Relaxed structures from a DFT study of InGaZnO4 (R3m) with Pb on 11.1% of the In sites (1.4×10²¹ cm⁻³); crystal with Ga and Zn in separate layers, periodic array of neutral dopants, at the undoped r2SCAN lattice

They can include metastable forms, forms that only their symmetry keeps from distorting, and reference structures, such as a clean host or a free molecule. Many lattices were held, and may come from another functional.

A doped cell (9 Ga, 8 In, 36 O, 1 Pb and 9 Zn atoms, net moment 0.9 μB), relaxed in r2SCAN on the undoped crystal's lattice:
63
Lattice="-4.966 8.6013 0 9.932 0 0 4.966 -0.9557 -8.5883" pbc="T T T"
Zn 4.946 -0.94 -8.551
Zn 8.295 -0.94 -8.551
Zn 1.655 4.757 -8.557
O 1.655 6.689 -8.065
O 4.966 0.977 -8.034
O 8.275 0.976 -8.034
O 11.586 0.951 -8.038
O 3.323 3.82 -8.034
O 6.621 3.827 -8.039
O 9.919 3.82 -8.034
O 4.988 6.689 -8.027
O 8.254 6.69 -8.027
Ga 4.967 0.966 -6.068
Ga 8.275 0.966 -6.068
Ga 11.587 0.965 -6.073
O 3.311 1.915 -6.089
O 6.621 1.916 -6.082
O 9.93 1.915 -6.089
Ga 3.314 3.823 -6.066
Ga 6.621 3.823 -6.071
Ga 9.928 3.823 -6.066
O 1.655 4.781 -6.106
O 4.967 4.775 -6.089
O 8.274 4.775 -6.088
Ga 1.655 6.691 -6.077
Ga 4.965 6.686 -6.072
Ga 8.276 6.687 -6.071
O 0.004 7.651 -6.118
O 3.306 7.651 -6.119
O 6.62 7.652 -6.018
O 4.964 0.954 -4.124
O 8.276 0.954 -4.124
O 1.654 1.051 -4.122
O 0.009 3.829 -4.118
O 3.301 3.829 -4.118
O 6.62 3.825 -4.121
O -1.572 6.648 -4.128
O 4.881 6.648 -4.128
O 1.655 6.686 -4.127
In 6.621 1.915 -3.055
In 3.322 1.936 -3.041
In 9.918 1.936 -3.04
In 1.655 4.782 -3.034
In 4.951 4.758 -3.044
In 8.29 4.757 -3.044
In 0.026 7.647 -3.043
In 3.283 7.648 -3.043
Pb 6.62 7.649 -2.954
O 6.62 0.01 -1.99
O 1.655 2.875 -1.977
O 4.972 2.865 -1.985
O 8.269 2.864 -1.985
O 0.003 5.737 -1.978
O 3.306 5.736 -1.977
O 3.44 0.075 -1.925
O 9.801 0.075 -1.924
O 6.621 5.587 -1.931
Zn 6.621 0.006 -0.03
Zn 1.655 2.877 -0.014
Zn 4.966 2.87 -0.017
Zn 8.275 2.87 -0.016
Zn 0.005 5.734 -0.011
Zn 3.305 5.735 -0.012
